When Co2SrGeP (I4mm) is calculated with GGA-PBEsol, the elastic constant C33 is 67.81 GPa, the elastic constant C44 is 61.62 GPa, the Drude plasma energy (mean over directions) is 3.609 eV, the Drude plasma energy (in the basal plane) is 3.659 eV, the Drude plasma energy (along c) is 3.507 eV and the resistivity times mean free path, ρλ (mean over directions) is 15.58 10⁻¹⁶ Ω m².
When Ta2Si (P-3m1) (biaxially strained by -3% in the (10-10) plane) is calculated with HISS, the computed band gap is 0.0 eV. When unstrained Ta2Si (I4/mcm) is measured, the band gap is 0 eV (metallic, no gap).
We ran GGA-PBEsol on Sn2AsI (R-3m) and found that its density of states within about 0.2 eV of the Fermi level is 0.130 states/eV per atom, its shear modulus (Hill average) is 20.23 GPa, its Young's modulus (Hill average) is 52.05 GPa, its elastic constant C11 is 68.13 GPa, its elastic constant C12 is 24.73 GPa and its elastic constant C13 is 30.52 GPa.
When V3ScO4Cl4 (Fmm2) is calculated with r2SCAN+D3(BJ), the largest spin moment on one atom is 1.648 μB and the energy of mixing from ScOCl and VOCl in the Pmmn structure is 5.949 meV/atom.
When GaAl2Ag3O6 (C2/m) is calculated with MACE-MPA-0 (machine-learned potential), the volume is 12 Å³/atom.
When SnCuHf (P6_3mc) (+2% strain along the [1-100] axis, no transverse cell relaxation) is calculated with GGA-PBEsol, the density of states within about 0.2 eV of the Fermi level is 0.378 states/eV per atom, the energy relative to the unstrained cell is 4.546 meV/atom and the uniaxial stress, positive in tension is 4.007 GPa.
We ran GGA-PBEsol on LuCdAsS (R3m) and found that its energy of formation is -0.8 eV/atom.
When Ta2SrPb3O9 (P6_3/m) is calculated with r²SCAN, the energy of formation is -2.4 eV/atom.
We ran HSE12 on PtLaSi (I4_1md) (biaxially strained by -1.5% in the (001) plane) and found that its density of states within about 0.2 eV of the Fermi level is 0.409 states/eV per atom and its mean in-plane stress, positive in tension is -2.458 GPa.
When HfCaN2 (R-3m) is calculated with LDA, the computed band gap is 0.3 eV.
We ran N12-SX on V4Ba5O15 (P-3m1) (cell parameters taken from Ba5Nb4O15) and found that its computed smallest direct gap is 2.598 eV.
We ran GFN1-xTB (tight binding) on rock salt GaN (biaxially strained by -3% in the (111) plane) and found that its volume is 11 Å³/atom. When unstrained GaN (P63mc) is measured, the volume is 11.52 Å³/atom (diffraction).